Calculated properties

We ran PET-OMat-S (machine-learned potential) on anhydrite (CaSO4) and found that its volume is 13.2 Å³ per atom. When it is measured, the volume is 12.72 Å³/atom (diffraction).
We ran r2SCAN on KBa2BiO5 (Immm) (-2% biaxial strain in the (010) plane) and found that its volume is 18.4 Å³ per atom.
When TiNb2Ga (P4_2/mmc) is calculated with HSEsol, the volume is 16.3 Å³ per atom.
When AlBiO3 (C2/m) is calculated with r2SCAN, the volume is 12.2 Å³ per atom.
We ran AM05 on ZrV2C2 (R-3m) and found that its volume is 11.6 Å³ per atom.
We ran MS-PBEl on InGa2Al2Sb5 (Imm2) and found that its volume is 30.7 Å³ per atom.
When SnFe3Ge2 (P6/mmm) is calculated with r2SCAN, the volume is 15.7 Å³ per atom.
When TiVB4 (P6/mmm) is calculated with PBEsol, the volume is 8.0 Å³ per atom.